How well do first-principles methods describe Tb2Ni2Sn (P4/mbm)?

Lattice constant c. Calculations give 3.678 Å with DFT (PBE) and 3.614 Å with DFT (PBEsol). Experiment gives 3.717 Å (single crystal, single-crystal X-ray diffraction).

Lattice constant a. Calculations give 7.384 Å with DFT (PBE) and 7.214 Å with DFT (PBEsol). Experiment gives 7.326 Å (single crystal, single-crystal X-ray diffraction).